Compound & Space group & System & Functional & Remark & Result & measured \\
\hline
B2 TiFe & - & - & PBEsol & - & E$_{form}$ -0.48 eV atom⁻¹ & formation enthalpy = -45 kJ/mol (298 K, solution calorimetry in liquid Al) \\
Si$_2$CGe & Pm, #6 & at 4.5 GPa & PBEsol & - & DOS within ~0.2 eV of E$_F$ 0.081 states/eV per atom & - \\
alpha-AgGaO$_2$ & R$\bar{3}$m, #166 & - & r2SCAN & - & lowest zone-centre optic mode frequency (negative when imaginary) 85.52 cm-1 & - \\
Fe$_3$PbSn & R$\bar{3}$m, #166 & +5.4% shear strain between [0001] and [1-100] & SevenNet-l3i5 (machine-learned potential) & - & strain energy E$_s$ 3.636 meV per atom; tangential stress 1.266 GPa & - \\
Se & P3121 & +2% biaxial strain in the (0001) plane & PBE+D3(BJ) & - & V/N 25.1 Å3/atom & unstrained Se (P3121): volume = 27.26 Å³/atom (diffraction) \\
CoCu & Cmmm & - & LDA & - & net magnetization 0.69 Bohr magnetons per atom & - \\
Cd$_2$SSe & P$\bar{4}$m2, #115 & - & PBEsol & - & E$_{form}$ -0.58 eV atom⁻¹ & - \\
Sc3C2I & P-3m1 & - & SevenNet-0 (machine-learned potential) & - & V/N 16.7 Å3/atom & - \\
PbCd$_5$Se$_6$ & P3m1, #156 & +2.4% biaxial strain in the (0001) plane & PET-OMAD-S (machine-learned potential) & - & strain energy E$_s$ 7.156 meV per atom; mean biaxial stress (tension positive) 1.567 GPa & - \\
gamma-CuBr & - & - & LDA & doubtful: it includes the strain energy of another functional's geometry & ΔE (vs. Pa$\bar{3}$ phase) -27.16 meV per atom & - \\
beta-Sn$_3$N$_4$ & - & -1.5% uniaxial strain along [11-20] & MACE-MPA-0 (machine-learned potential) & - & strain energy E$_s$ 1.342 meV per atom; σ (uniaxial, tension positive) -1.686 GPa & - \\
epsilon-TiH$_2$ & - & - & PBE & - & density 3.842 g/cm3; mean nearest-neighbour (NN) spacing 1.915 Å; unit cell dimension a 3.202 Å; lattice parameter c 4.207 Å; average nearest-neighbor distance at the 8-coordinate Ti site 1.915 Å & density = 3.9 g/cm³ (tetragonal), a = 4.44 Å (ε, face-centred tetragonal, face-centred tetragonal cell, cathodically formed hydride layer) \\